Simulation summary

Formula & Symmetry & System & Theory & Remark & Result & observed \\
\hline
Ag1 Ir1 Sc2 & Fm-3m, cubic & - & r2SCAN & - & a 6.599 Å & - \\
C1 Ga1 Ti3 & C2/m, monoclinic & - & r2SCAN & - & a 10.66 Å; b lattice parameter 3.112 Å; c 8.845 Å & - \\
Pd2 Sb1 Sn4 & R-3m, rhombohedral & Co atom occupying a Pd lattice site (Co$_{Pd}$), 1-in-8 replacement & r2SCAN & - & a 4.504 Å; c 28.39 Å; mean dopant-site bond length (CN = 8) 2.704 Å; lattice volume change on a per-atom basis -1.540 % & - \\
Cs1 Gd1 S2 & R-3m, rhombohedral & Rb atom occupying a Cs lattice site (Rb$_{Cs}$), 1-in-7 replacement & PBEsol & - & a 4.080 Å; c 23.64 Å; mean dopant-site bond length (CN = 6) 3.399 Å; lattice volume change on a per-atom basis -0.658 % & - \\
Hf2AlN MAX phase & P63/mmc & - & r2SCAN & - & a 3.181 Å; c 14.28 Å & - \\
Ta2 Ti1 & I4/mmm, tetragonal & Hf atom occupying a Ta lattice site (Hf$_{Ta}$), 1-in-18 replacement & r2SCAN & - & a 3.333 Å; c 9.660 Å; mean dopant-site bond length (CN = 14) 3.071 Å; lattice volume change on a per-atom basis 0.873 % & - \\
C1 Mg3 Te1 & Pm-3m, cubic & - & r2SCAN & - & a 4.467 Å; density ρ 3.959 g/cm3; average nearest-neighbor distance ⟨d$_{NN}$⟩ 2.419 Å; average nearest-neighbor distance around C (CN = 6) 2.234 Å & - \\
Mg1 Sn2 & R32, rhombohedral & Zn atom occupying a Mg lattice site (Zn$_{Mg}$), 1-in-8 replacement & PBEsol & - & a 5.677 Å; c 15.75 Å; mean dopant-site bond length (CN = 12) 3.221 Å; lattice volume change on a per-atom basis -0.649 % & - \\
Ag1 C1 La2 Ru1 & P4/mmm, tetragonal & Cd atom occupying an Ag lattice site (Cd$_{Ag}$), 1-in-6 replacement & r2SCAN & - & a 5.362 Å; c 3.908 Å; mean dopant-site bond length (CN = 8) 3.354 Å; lattice volume change on a per-atom basis 0.403 % & - \\
Cu4 In1 Sb1 & F-43m, cubic & - & r2SCAN & - & a 7.155 Å & - \\
As5 Ga6 Sb1 & P3m1, trigonal & - & r2SCAN & - & a 4.051 Å; c 20.05 Å & - \\
Ni1 Ta3 & Pm-3n, cubic & - & r2SCAN & - & a 5.064 Å & - \\
C5 Ta2 Zr3 & C2/m, monoclinic & - & r2SCAN & - & a 10.82 Å; b lattice parameter 3.248 Å; c 7.969 Å & - \\
Ga2GeO5 & Pnnm & Sn substituting for Ga (6-fold site), 1 in 8 & r2SCAN & - & a 8.159 Å; b lattice parameter 8.356 Å; c 5.957 Å; mean dopant-site bond length (CN = 6) 2.109 Å; lattice volume change on a per-atom basis 3.322 % & - \\
S5 Sc1 Y4 & I4/mmm, tetragonal & - & r2SCAN & - & a 3.873 Å; c 27.31 Å & - \\
Rh5 V3 & Amm2, orthorhombic & - & r2SCAN & - & a 4.290 Å; b lattice parameter 5.396 Å; c 9.274 Å & a = 4.32, b = 5.42, c = 9.276 Å (on the paper's own axes) \\
CaFe4Sb12 & Im-3 & Si substituting for Sb, 1 in 24 & r2SCAN & doubtful & a 9.151 Å; mean dopant-site bond length (CN = 2) 2.428 Å; lattice volume change on a per-atom basis -0.289 % & - \\
Ag1 Au7 In2 Sb2 & C2/m, monoclinic & Ge atom occupying a Sb lattice site (Ge$_{Sb}$), 1-in-4 replacement & r2SCAN & - & a 5.627 Å; b lattice parameter 5.626 Å; c 17.01 Å; mean dopant-site bond length (CN = 5) 2.787 Å; lattice volume change on a per-atom basis -0.671 % & - \\
As1 S2 & P2$_{1}$, monoclinic & Te atom occupying a S lattice site (Te$_{S}$) (site 6 of 8), dopant: Te, 2.08% & rVV10 & - & a 7.231 Å; b lattice parameter 10.13 Å; c 7.953 Å; mean dopant-site bond length (CN = 2) 2.672 Å; lattice volume change on a per-atom basis 0.921 % & - \\
Fe13Ge3 & Pm-3m & Ga substituting for Fe (site 4 of 4), 1 in 26 & PBEsol & - & a 5.656 Å; mean dopant-site bond length (CN = 8) 2.519 Å; lattice volume change on a per-atom basis 1.563 % & - \\
Ca1 Cu8 Zn4 & C2/m, monoclinic & Hg atom occupying a Zn lattice site (Hg$_{Zn}$), 1-in-8 replacement & r2SCAN & - & a 9.890 Å; b lattice parameter 8.552 Å; c 4.986 Å; mean dopant-site bond length (CN = 10) 2.669 Å; lattice volume change on a per-atom basis 2.882 % & - \\
red lead (Pb$_{3}$O$_{4}$) & Pbam, orthorhombic & In atom occupying a Pb lattice site (In$_{Pb}$) (site 1 of 2), 1-in-12 replacement & r2SCAN & doubtful & a 6.803 Å; b lattice parameter 9.932 Å & - \\
pentaniobium trisilicide (Nb$_{5}$Si$_{3}$) & Fmmm, orthorhombic & Zn atom occupying a Nb lattice site (Zn$_{Nb}$) (site 3 of 3), 1-in-20 replacement & r2SCAN & - & a 9.327 Å; b lattice parameter 9.299 Å; c 11.88 Å; mean dopant-site bond length (CN = 11) 2.890 Å; lattice volume change on a per-atom basis -0.033 % & - \\
Cu1 Mo1 Nb1 W1 & F-43m, cubic & Fe atom occupying a Cu lattice site (Fe$_{Cu}$), 1-in-8 replacement & r2SCAN & - & a 6.282 Å; mean dopant-site bond length (CN = 8) 2.686 Å; lattice volume change on a per-atom basis -0.125 % & - \\